Computed values

[PBEsol] ScInGaN3 (P3m1), (11-20) surface, 7.9 Å film: workfunction = 4.3 eV
[PBE+D4] monoclinic GaTe (C2/m), sheet, 2 layers (remark: doubtful: the k-mesh, or the interpolation on it, may be too coarse): ionization energy = 4.4 eV [measured: GaTe (C2/m): ionisation energy 4.95 eV]
[PBEsol] YB6 (Pm-3m, #221), (111) surface plane, 4.7 Å thick film: CBM depth below vacuum = 4.8 eV
[optB88-vdW] Si7C6Ge (Cm, #8), Al incorporated on the Si sublattice (site 2 of 7), Al doping level: 7.14%: N(E) within ~0.4 eV of E_F = 0.021 states/eV per atom
[PBE] Mn3CrTe4 (P-3m1, #164), (10-10) surface plane, 3.6 Å thick film (remark: not the ground state): workfunction = 4.4 eV
[PBEsol] Tl3InGa2C3 (P-62m), (10-10) surface, 5.3 Å film: CBM depth below vacuum = 3.6 eV
[LDA] GaLiNa2As2 (Cmce, #64), (110) surface plane, 9.2 Å thick film: ionization energy = 4.1 eV
[PBE] Cu2Mn (P-3m1, #164): N(E) within ~0.2 eV of E_F = 1.109 states/eV per atom, Fermi velocity averaged over the Fermi surface = 3.214 10⁵ m/s
[PET-OMat-S (machine-learned potential)] MoTi3N2 (Imm2, #44), (100) surface plane, 8.2 Å thick film: surface energy σ = 1.8 J m⁻²
[PBEsol] Si4Ge3C (P-43m, #215): N(E) within ~0.4 eV of E_F = 0.105 states/eV per atom, ω_max(Γ) of the simulation cell = 569.1 1/cm, ΔH_mix relative to SiGe (F-43m) and SiC (F-43m) = 257.5 meV/atom
[PBE+D3(BJ)] Ti3Se4Te2 (P-3m1, #164), P incorporated on the Te sublattice, substituted fraction x = 1/8: cell length a = 3.525 Å, c lattice constant = 18.15 Å, mean distance between the dopant and its 3 nearest neighbours = 2.394 Å, change in cell volume per atom = -1.216 %
[HSE06@PBE] rutile MgF2 (P4_2/mnm, #136), (001) surface plane, 6.2 Å thick film: calculated VBM–CBM gap = 8.4 eV [measured: bulk MgF2 (P42/mnm): band gap 12.0 eV]
[r2SCAN] L11 CuNi (R-3m, #166), Li incorporated on the Ni sublattice, Li doping level: 25% (remark: doubtful): N(E) within ~0.4 eV of E_F = 0.676 states/eV per atom
[HSEsol] ε-InSe: calculated largest gap near E_F = 0.960 eV, calculated ε(lowest unoccupied) − ε(highest occupied) = 0.960 eV [measured: band gap 1.31 eV (4 K, near-band-edge photoluminescence peak)]
[MACE-MPA-0 (machine-learned potential)] Sc3Y2N5 (Immm, #71) (remark: without LO-TO splitting): highest-frequency Γ mode without LO–TO splitting = 619 1/cm
[r2SCAN] diamond-cubic Ge (Fd-3m, #227), neutral Ge interstitial, 32-atom host supercell, chemical potentials taken from the elemental phases (remark: doubtful: it includes the strain energy of another functional's geometry): energy of formation = 3.9 eV